PET-OMAD-S (machine-learned potential) predicts that AgO4S (P-1) (-1.5% equibiaxial strain in (010)) has a ΔE vs. the undeformed cell of 0.654 meV/atom and a half-trace of the in-plane stress tensor (compression negative) of -0.504 GPa. r2SCAN predicts that InGaN2 (P-4m2) has a calculated E_gap of 0.64 eV. When In0.5Ga0.5N (alloy, wurtzite, P63mc) is measured, the band gap is 1.75 eV (film, 295 K, optical absorption). r2SCAN predicts that As2Co2TiV (P-4m2) has a magnetization M of 0.17 μB per atom. r2SCAN predicts that F6He2SrTi (Fm-3m) (remark: without LO-TO splitting) has a maximum zone-center phonon frequency (no LO-TO splitting) of 641 cm-1. mTASK gives Ga2AlP2As (Imm2) an electron band mass of 0.31 m_0. PBEsol gives Ba2La4O9Sr (R3) a static dielectric constant of 35.2. PBEsol+SOC predicts that Co4Pt (I4/m) has a magnetization M of 1.40 μB per atom. r2SCAN gives C49 Si2Zr (under 6 GPa pressure) an atomic volume of 16.0 Å3/atom. As measured, Si2Zr (Cmcm) at ambient pressure has a volume of 16.79 Å³/atom (diffraction). PBEsol predicts that ordered Cd2PtIn0.5Al0.5 (P-6m2) has a bulk modulus of 112 GPa. PBEsol predicts that KTlPb2Br6 (R3) has an electron band mass of 0.70 m_0. r2SCAN gives rock salt SeSn (Fm-3m) (-4.5% strain along [111], no Poisson relaxation) a lowest zone-center optical phonon frequency (negative if imaginary) of -28.36 cm-1. r2SCAN predicts that CrAu4 (C2/m) (+4.5% biaxial strain in the (001) plane) has a calculated E_gap of 0.00 eV. WC gives F6NiPt (R-3) a magnetization M of 0.25 μB per atom. Experiment gives it a saturation moment per atom of 0.136 μB (LiSbF6 type, 4.2 K, magnetization vs 1/H). PBEsol predicts that B19 IrW (-0.75% equibiaxial strain in (010)) has a density of electronic states g(E) within roughly 0.2 eV on either side of the Fermi level of 0.597 states/eV per atom, an average electron speed at the Fermi level of 5.945 10⁵ m/s, a ΔE vs. the undeformed cell of 4.047 meV/atom and a half-trace of the in-plane stress tensor (compression negative) of -6.062 GPa. r2SCAN gives Al2GaN4Y (Pmm2) an atomic volume of 12.3 Å3/atom. PBEsol predicts that Mn2OSe (P3m1) (at 1 GPa) has an atomic volume of 13.0 Å3/atom.